Formula & Symmetry & Case & Method & Atomic volume [Å3/atom] & expt. \\
\hline
Cs2Na2HgSb2 & R-3m & - & BLYP+D3(BJ) & 42 & - \\
B2BrI5 & Pm & at 2 GPa & rVV10 & 32 & - \\
KNa2AuO2 & Pnnm & - & DFT (LDA) & 17 & volume = 18.71 Å³/atom (diffraction) \\
LaCo2Ga & R-3m & - & AM05 & 18 & - \\
Mg3Hf4Zr2 & P-1 & at 3 GPa & DFT (r2SCAN) & 22 & - \\
MgTl2SiSe4 & I-42m & -1% biaxial strain in the (001) plane & DFT (r2SCAN) & 27 & - \\
Na2HgSiS4 & I-42m & - & DFT (r2SCAN) & 24 & - \\
Rb4Pd2AsP3 & Pm & - & DFT (r2SCAN) & 29 & - \\